r²SCAN gives Cd6HfO8 (space group Fm-3m) a density of 7.875 g/cm³, a mean distance to the nearest neighbour of 2.231 Å, a lattice constant a of 9.388 Å and a mean distance from the Cd site to its 6 nearest neighbours of 2.356 Å.
r²SCAN predicts that YNi4Ga (space group Cmmm) has a density of 7.902 g/cm³, a mean distance to the nearest neighbour of 2.494 Å, a lattice constant a of 4.953 Å, a lattice constant b of 8.399 Å, a lattice constant c of 3.974 Å and a mean distance from the Ga site to its 8 nearest neighbours of 2.441 Å.
r²SCAN gives Hf1 O5 Y2 (space group C2/c) a density of 6.418 g/cm³, a mean distance to the nearest neighbour of 2.108 Å, a lattice constant a of 11.78 Å, a lattice constant b of 5.483 Å, a lattice constant c of 7.630 Å and a β of the conventional cell of 113.6 °.
r²SCAN gives Ag1 Au1 Ru4 Y6 (space group I4/mmm) a density of 8.262 g/cm³, a mean distance to the nearest neighbour of 2.952 Å, a lattice constant a of 4.860 Å, a lattice constant c of 21.15 Å, a mean distance from Au to its 14 nearest neighbours of 3.272 Å and a mean distance from Ag to its 14 nearest neighbours of 3.271 Å.
r²SCAN gives Cl2 Cs3 N6 Rb1 (space group P4) a density of 3.478 g/cm³, a mean distance to the nearest neighbour of 2.247 Å, a lattice constant a of 6.158 Å, a lattice constant c of 8.047 Å and a mean distance from the Cl site to its 18 nearest neighbours of 3.963 Å.
r²SCAN predicts that Ca2 O5 Rb1 Ta1 (space group Immm) has a density of 5.384 g/cm³, a mean distance to the nearest neighbour of 2.169 Å, a lattice constant a of 3.985 Å, a lattice constant b of 6.056 Å, a lattice constant c of 10.90 Å and a mean distance from the Ca site to its 7 nearest neighbours of 2.476 Å.
r²SCAN gives RbMgSbCl6 (space group P312) a density of 2.578 g/cm³, a mean distance to the nearest neighbour of 2.622 Å, a lattice constant a of 6.738 Å, a lattice constant c of 7.276 Å and a mean distance from the Cl site to its 2 nearest neighbours of 2.593 Å.
r²SCAN predicts that Ag2CdSnTe3Se (space group Cm) has a density of 5.824 g/cm³, a mean distance to the nearest neighbour of 2.690 Å, a lattice constant a of 8.922 Å, a lattice constant b of 9.033 Å, a lattice constant c of 7.796 Å and a β of the conventional cell of 124.4 °.
r²SCAN gives Ag2 F1 H2 Rb1 (space group I4/mmm) a density of 5.287 g/cm³, a mean distance to the nearest neighbour of 2.027 Å, a lattice constant a of 3.664 Å, a lattice constant c of 15.08 Å and a mean distance from the Ag site to its 6 nearest neighbours of 2.525 Å.
r²SCAN predicts that hexagonal Mg3BN3 has a density of 2.411 g/cm³, a mean distance to the nearest neighbour of 1.739 Å, a lattice constant a of 3.535 Å, a lattice constant c of 16.00 Å and a shortest distance from Mg to another atom of 2.038 Å. As measured, Mg3BN3 (P63/mmc) has a density of 2.39 g/cm³ (hexagonal, Mg3BN3(I), low-pressure phase) and a = 3.545, c = 16.035 Å (diffraction).
r²SCAN predicts that Ca1 Mg1 Si1 (space group P4/nmm) has a density of 2.197 g/cm³, a mean distance to the nearest neighbour of 2.869 Å, a lattice constant a of 4.381 Å, a lattice constant c of 7.281 Å and a mean distance from the Si site to its 9 nearest neighbours of 2.996 Å.
r²SCAN predicts that Ga3 In2 P3 Te3 (space group Pmm2) has a density of 5.128 g/cm³, a mean distance to the nearest neighbour of 2.494 Å, a lattice constant a of 4.062 Å, a lattice constant b of 12.75 Å, a lattice constant c of 5.719 Å and a mean distance from Te to its 2 nearest neighbours of 2.726 Å.
r²SCAN predicts that Al4 Cd1 Sb4 Te1 (space group R3m) has a density of 4.553 g/cm³, a mean distance to the nearest neighbour of 2.682 Å, a lattice constant a of 4.401 Å, a lattice constant c of 54.46 Å and a mean distance from the Sb site to its 4 nearest neighbours of 2.689 Å.
r²SCAN predicts that Mg1 S2 Te2 Zn3 (space group C2) has a density of 4.544 g/cm³, a mean distance to the nearest neighbour of 2.442 Å, a lattice constant a of 12.93 Å, a lattice constant b of 5.819 Å, a lattice constant c of 5.842 Å and a β of the conventional cell of 116.1 °.
r2SCAN+rVV10 predicts that B2 F2 Pb1 S3 (space group P31m) has a density of 4.537 g/cm³, a mean distance to the nearest neighbour of 1.773 Å, a lattice constant a of 5.587 Å, a lattice constant c of 4.915 Å and a mean distance from S to its 2 nearest neighbours of 1.944 Å.
r²SCAN gives Ga1 La3 Mg2 (space group Cmmm) a density of 4.972 g/cm³, a mean distance to the nearest neighbour of 3.298 Å, a lattice constant a of 5.518 Å, a lattice constant b of 16.74 Å, a lattice constant c of 3.869 Å and a mean distance from the Ga site to its 8 nearest neighbours of 3.289 Å.
PBEsol predicts that Al4 Ni5 Ta1 (space group P4/mmm) has a density of 7.971 g/cm³, a mean distance to the nearest neighbour of 2.487 Å, a lattice constant a of 2.825 Å, a lattice constant c of 15.21 Å and a mean distance from the Ni site to its first shell of neighbours of 2.660 Å.
HSE06 gives Hg2 Se1 Te3 Zn2 (space group P-4m2) a density of 6.776 g/cm³, a mean distance to the nearest neighbour of 2.676 Å, a lattice constant a of 4.411 Å, a lattice constant c of 12.51 Å and a mean distance from the Hg site to its 4 nearest neighbours of 2.811 Å.
r²SCAN gives Hf1 N4 Ta2 V1 (space group P4mm) a density of 12.79 g/cm³, a mean distance to the nearest neighbour of 2.149 Å, a lattice constant a of 3.060 Å, a lattice constant c of 8.979 Å and a mean distance from the Hf site to its 6 nearest neighbours of 2.211 Å.
r²SCAN predicts that Ca1 Cu4 P2 (space group R-3m) has a density of 5.743 g/cm³, a mean distance to the nearest neighbour of 2.424 Å, a lattice constant a of 3.993 Å, a lattice constant c of 22.37 Å and a mean distance from the P site to its 4 nearest neighbours of 2.330 Å.
r²SCAN predicts that Al3 Cu1 In2 Y3 (space group P-62m) has a density of 5.440 g/cm³, a mean distance to the nearest neighbour of 2.796 Å, a lattice constant a of 7.206 Å, a lattice constant c of 4.349 Å and a mean distance from the In site to its 9 nearest neighbours of 3.025 Å.
r²SCAN predicts that Ge2 Ni1 Pt1 Si2 (space group R-3m) has a density of 8.023 g/cm³, a mean distance to the nearest neighbour of 2.443 Å, a lattice constant a of 4.054 Å, a lattice constant c of 19.86 Å and a mean distance from the Pt site to its 8 nearest neighbours of 2.520 Å.
HSE06 gives Cu2 Ge3 O8 (space group C2/m) (remark: not the ground state) a density of 5.866 g/cm³, a mean distance to the nearest neighbour of 1.885 Å, a lattice constant a of 9.816 Å, a lattice constant b of 5.627 Å, a lattice constant c of 4.943 Å and a mean distance from Cu to its 5 nearest neighbours of 2.038 Å.
rVV10 gives ordered ZrS1.5Te0.5 (space group Pmn2_1) a density of 4.299 g/cm³, a mean distance to the nearest neighbour of 2.639 Å, a lattice constant a of 3.774 Å, a lattice constant b of 6.537 Å, a lattice constant c of 12.72 Å and a mean distance from the Zr site to its 6 nearest neighbours of 2.677 Å.
PBEsol predicts that Ba4 Ge3 O12 Si1 (space group P1) has a density of 4.967 g/cm³, a mean distance to the nearest neighbour of 1.892 Å, a lattice constant a of 4.569 Å, a lattice constant b of 5.666 Å, a lattice constant c of 12.75 Å and a mean distance from Si to its 4 nearest neighbours of 1.649 Å.
r²SCAN predicts that Al1 As1 Cd1 Se1 (space group R3m) has a density of 4.793 g/cm³, a mean distance to the nearest neighbour of 2.482 Å, a lattice constant a of 4.120 Å, a lattice constant c of 20.74 Å and a mean distance from the Cd site to its 4 nearest neighbours of 2.638 Å.
r²SCAN gives Al1 Fe2 La1 (space group R-3m) a density of 5.806 g/cm³, a mean distance to the nearest neighbour of 2.569 Å, a lattice constant a of 4.295 Å, a lattice constant c of 14.91 Å and a mean distance from the Fe site to its 10 nearest neighbours of 2.785 Å.
r²SCAN predicts that Cu1 Mg1 Sr1 (space group P4/nmm) has a density of 3.687 g/cm³, a mean distance to the nearest neighbour of 2.953 Å, a lattice constant a of 4.476 Å, a lattice constant c of 7.890 Å and a mean distance from the Cu site to its 4 nearest neighbours of 2.755 Å.
r²SCAN predicts that Ir2 Mg1 Ta1 (space group Fm-3m) has a density of 15.78 g/cm³, a mean distance to the nearest neighbour of 2.722 Å, a lattice constant a of 6.285 Å and a mean distance from the Ta site to its 8 nearest neighbours of 2.722 Å.
HSE06 gives PbZrP2O8 (space group P-3m1) a density of 4.690 g/cm³, a mean distance to the nearest neighbour of 1.677 Å, a lattice constant a of 5.255 Å, a lattice constant c of 7.230 Å and a mean distance from the Pb site to its 12 nearest neighbours of 2.927 Å.
r²SCAN gives Au1 Ge3 Sr1 (space group I4mm) a density of 7.705 g/cm³, a mean distance to the nearest neighbour of 2.743 Å, a lattice constant a of 4.604 Å, a lattice constant c of 10.22 Å and a mean distance from the Au site to its 5 nearest neighbours of 2.593 Å.